{"compound": "RhMnYGe₂", "space_group": "I4̄m2, #119", "method": "r2SCAN meta-GGA", "normalized volume derivative of the magnetic moment, (V/M)(dM/dV)": 0.61, "bulk modulus B [GPa]": 120}
{"compound": "Mn₄WNb", "space_group": "P3̄m1, #164", "method": "r2SCAN meta-GGA", "normalized volume derivative of the magnetic moment, (V/M)(dM/dV)": 1.96, "bulk modulus B [GPa]": 122}
{"compound": "Fe₂MoB₄", "space_group": "Immm, #71", "method": "r2SCAN meta-GGA", "normalized volume derivative of the magnetic moment, (V/M)(dM/dV)": 2.36, "bulk modulus B [GPa]": 260}
{"compound": "ScPdCa₂O₆", "space_group": "P2₁/c, #14", "method": "r2SCAN meta-GGA", "normalized volume derivative of the magnetic moment, (V/M)(dM/dV)": 0.13, "bulk modulus B [GPa]": 162}
{"compound": "AlFeCo₂", "space_group": "Fm3̄m, #225", "method": "r2SCAN meta-GGA", "normalized volume derivative of the magnetic moment, (V/M)(dM/dV)": 0.43, "bulk modulus B [GPa]": 203}
{"compound": "Ni₃CrAs₄", "space_group": "P2/m, #10", "method": "r2SCAN meta-GGA", "normalized volume derivative of the magnetic moment, (V/M)(dM/dV)": 1.39, "bulk modulus B [GPa]": 129}
{"compound": "Co2Ni5", "space_group": "C2/c", "method": "r2SCAN meta-GGA", "normalized volume derivative of the magnetic moment, (V/M)(dM/dV)": 0.52, "bulk modulus B [GPa]": 222}
{"compound": "RhFeSr₂O₆", "space_group": "R3̄, #148", "method": "r2SCAN+U", "normalized volume derivative of the magnetic moment, (V/M)(dM/dV)": 0.02, "bulk modulus B [GPa]": 171}
{"compound": "Ga₂VTi₃", "space_group": "P3̄m1, #164", "method": "r2SCAN meta-GGA", "normalized volume derivative of the magnetic moment, (V/M)(dM/dV)": 3.24, "bulk modulus B [GPa]": 125}
{"compound": "Ga₄NbTi₅", "space_group": "P4/mmm, #123", "method": "r2SCAN meta-GGA", "normalized volume derivative of the magnetic moment, (V/M)(dM/dV)": 3.65, "bulk modulus B [GPa]": 122}
{"compound": "In₃Co₂₈La₁₈", "space_group": "I4/mmm, #139", "method": "r2SCAN meta-GGA", "normalized volume derivative of the magnetic moment, (V/M)(dM/dV)": 0.74, "bulk modulus B [GPa]": 71.2}
{"compound": "CuNi", "space_group": "P6₃/mmc, #194", "method": "r2SCAN meta-GGA", "normalized volume derivative of the magnetic moment, (V/M)(dM/dV)": 2.71, "bulk modulus B [GPa]": 192}
{"compound": "Al₂HfSc₅", "space_group": "Pbam, #55", "method": "r2SCAN meta-GGA", "normalized volume derivative of the magnetic moment, (V/M)(dM/dV)": 1.76, "bulk modulus B [GPa]": 69.5}
{"compound": "iron monosilicide", "space_group": "C2/m, #12", "experiment": "FeSi (B20, P213): bulk modulus = 172 GPa (powder, X-ray diffraction in multianvil apparatus)", "method": "r2SCAN meta-GGA", "normalized volume derivative of the magnetic moment, (V/M)(dM/dV)": 2.10, "bulk modulus B [GPa]": 177}
{"compound": "MgCo4Ga3", "space_group": "R-3m", "method": "r2SCAN meta-GGA", "normalized volume derivative of the magnetic moment, (V/M)(dM/dV)": 3.92, "bulk modulus B [GPa]": 133}
{"compound": "Rh₆Mn₂B", "space_group": "Fm3̄m, #225", "method": "r2SCAN meta-GGA", "normalized volume derivative of the magnetic moment, (V/M)(dM/dV)": 0.47, "bulk modulus B [GPa]": 215}